In the lab, Te (P3121) shows an ionisation energy of 4.9 eV (sum of gap and electron affinity). At the PBE+D3(BJ) level, the (0001) surface of trigonal Te (P3121) (11.9 Å film) shows an IP of 5.33 eV.
According to r2SCAN meta-GGA, Al substituting for Ga (site 3 of 5) in In3Ga5N8 (P3m1) (1 in 15) has a ΔE_sub of -1.89 eV.
At the DFT-LDA level, a (10-10) slab of wurtzite magnesium telluride (P6_3mc) (11.9 Å film) (remark: doubtful: it includes the strain energy of another functional's geometry) shows a surface energy γ of 0.38 J/m^2.
According to DFT (PBEsol), a (010) film of CoMnP2 (about 10 Å thick (on the ordered crystal's own axes), with As for the outermost P) has a net spin moment of 0.27 μB/atom.
At the r2SCAN meta-GGA level, neutral antisite gold on the silver sublattice (Au_{Ag}) in AgAuO (silver gold oxide) (Cmme) (24-atom cell, from the pure elements) shows an E_form of 0.43 eV.
At the DFT (PBEsol) level, Zn4Hf3ZrO12 (zinc hafnium zirconium oxide) (R3) shows a CBM effective mass of 0.41 m_e.
Measurements on bulk SrZn2N2 (P-3m1) find a band gap of 1.6 eV (powder). At the r2SCAN+D3(BJ) level, a (110) slab of SrZn2N2 (strontium zinc nitride) (P2/m) (7.6 Å film) shows a calculated band gap Eg of 0.00 eV.
According to r2SCAN meta-GGA, Cd3CoSe2S2 (Amm2) has a net spin moment of 0.38 μB/atom.
According to DFT (PBEsol), CoNi2Cu (Pmm2) (remark: without LO-TO splitting) has a highest optical phonon frequency at Γ of 290 1/cm.
When Ni (Fm-3m) is measured, the work function is 5.2 eV. According to DFT-LDA, a (0001) slab of hexagonal close-packed nickel (12.1 Å film) has an electron work function of 5.51 eV.
According to DFT (PBE), a (010) slab of ordered Sc0.75In0.25N (P2_1/m) (4.9 Å film) has an IP of 3.69 eV.
According to DFT (PBEsol), iodine on the selenium site (I_{Se}) (site 2 of 3) in Pb4SnSe5 (lead tin selenide) (R-3m) (1 in 20) has a ΔE_sub of 0.33 eV.